Formula  Space group  Case  Theory  Remark  Result  observed
Li2ZnGeSe2S2  Pmn21  -  r²SCAN+rVV10  -  elastic shear modulus 18 GPa; E 46 GPa  -
TiW2Ga2B4  Immm  -  r2SCAN  -  average volume per atom 10.5 Å3/atom  -
SmNiO3 (samarium nickel oxide)  R-3  -  HSE06  -  formation enthalpy -2.35 eV/atom  -
Hf5Ge4  P41212  (110) surface plane  the study of adsorption in HSE06 (starting from r²SCAN's structures)  -  energy of hydrogen adsorption with the Heyd–Scuseria–Ernzerhof (HSE06) functional -1.43 eV; energy of nitrogen adsorption with the Heyd–Scuseria–Ernzerhof (HSE06) functional -3.02 eV; hydrogen adsorption energy minus nitrogen adsorption energy with the HSE06 hybrid functional 1.59 eV  -
NiAs-type magnesium sulphide  -  -  HSE06+D3  -  average volume per atom 16.8 Å3/atom  MgS (Fm-3m): volume 17.61 Å³/atom (diffraction)
CsCuMgTe2  I-4m2  -  r²SCAN+rVV10  -  magnetic moment per atom 0.00 μB/atom  -
Ca7Cu8ZnO16  P4mm  (100) surface  r2SCAN  perhaps lowered by a distortion  surface energy 1.07 J/m²  -
Al8V7SiO28  P1  -  HSE06  -  theoretical bandgap energy 2.37 eV  -
Ca4PtGe3  Imm2  -  r2SCAN  -  magnetic moment per atom 0.00 μB/atom  -
InO(NO3)  P-1  -  rev-vdW-DF2  -  D_calc 4.02 g/cc; decomposition energy ΔE_d (compound minus competing phases) 28 meV/atom  -
K6FeSi8  P-1  -  r2SCAN  -  formation enthalpy -0.04 eV/atom  -
C14 FeBe2  P63/mmc  (11-20) surface  RPBE  -  energy of nitrogen adsorption with the revised Perdew–Burke–Ernzerhof (RPBE) functional -1.78 eV  -
In4Hf3O12  P-1  -  HSE06  -  theoretical bandgap energy 4.32 eV  -
Sc9ThN10  Cmmm  -  r2SCAN  -  magnetic moment per atom 0.00 μB/atom  -
U2V2O9(SeO4)2  P-1  -  r²SCAN+rVV10  -  theoretical bandgap energy 2.29 eV  -
Cs5RbPtTe2  Amm2  (140) surface  r²SCAN+rVV10  -  surface energy 0.30 J/m²  -
GeP3 (germanium triphosphide)  R-3m  -  r²SCAN+rVV10  -  average volume per atom 17.8 Å3/atom  volume 17.81 Å³/atom (diffraction)
Zn5SbO7F  P213  -  HSE06  -  average volume per atom 11.4 Å3/atom  -
PbGe7Si8S32  P-4  -  r²SCANh  -  theoretical bandgap energy 2.50 eV  -
Cu8ZnSi  I4/mmm  -  r2SCAN  -  average volume per atom 12.0 Å3/atom  -
MgPd2Al2  P4/mbm  -  a learned potential, on a structure that the potential relaxed and DFT didn't  -  MLIP-relaxed volume (no DFT relaxation) 15.51 Å3/atom; ΔE_f with both energy and relaxation from an ML potential instead of DFT -0.757 eV/atom; ML-potential decomposition energy (negative if stable, structure relaxed by the potential and not by DFT) 33 meV/atom  -
Ti2TcPd5  Pmmm  -  r2SCAN  -  formation enthalpy -0.49 eV/atom  -
Sn2Ta2O7  C2/c  -  r²SCAN+rVV10  -  bulk elastic modulus 104 GPa  -
SrMg2As2  P-3m1  -  r2SCAN  -  theoretical bandgap energy 1.74 eV  -